Computed values

crystal  symmetry  system  measured  theory  remark  result
rhombohedral InZnPS  R3m  (11-20) slab, 8.0 Å film  -  HSE06  -  electron affinity χ 3.57 eV
rhombohedral Cu3Na2KP2  R-3m  point defect Zn_Cu, 1 in 12  -  HSE06  -  substitution energy E_sub 0.79 eV
orthorhombic InSc3Y2N6  Pmmm  point defect Cd_In, 1 in 4  -  PBEsol  -  substitution energy E_sub 1.09 eV
monoclinic GaPd2Ca2  C2/c  (0 1 0) slab, 8.5 Å film  -  HSE06  -  computed band gap E_g 0.00 eV
triclinic Sn3In2Mg3  P-1  -  -  vdW-DF3-opt2  -  near-Fermi-level density of states (DOS, window half-width ≈ 0.4 eV) 0.418 states/eV per atom
L12 PtFe3  -  -  a = 3.727 Å (Cu3Au type (L1_2))  r2SCAN  -  lattice parameter a 3.743 angstrom
tetragonal Mn2Sr2OSe2F2  I4/mmm  point defect As_Se, 1 in 8  -  B1WC  doubtful  net μ_spin per cell 0.000 Bohr magnetons; largest local magnetic moment (spin contribution) 4.325 Bohr magnetons
rock-salt ScS  Fm-3m  Hf substituting for Sc, 1 in 16  -  PBEsol  -  near-Fermi-level density of states (DOS, window half-width ≈ 0.4 eV) 0.533 states/eV per atom
tetragonal Ga2TiMg  P4/mmm  point defect Cd_Mg, 1 in 8  -  HSE06  -  substitution energy E_sub 0.40 eV
InAlAs2  P3m1  (11-20) surface, 4.1 Å film  -  r2SCAN  -  surface energy σ 0.52 J m-2
RhClI2  -  point defect Te_I in a sheet, 1 in 16  -  N12  doubtful: it includes the strain energy of another functional's geometry  substitution energy E_sub 0.51 eV
orthorhombic Ga5P2Sb3  Imm2  (0 1 0) slab, 10.3 Å film  GaP0.40Sb0.60 (alloy, zinc blende, F-43m): band gap 1.04 eV (film, 300 K, spectroscopic ellipsometry)  PBEsol  -  computed band gap E_g 0.36 eV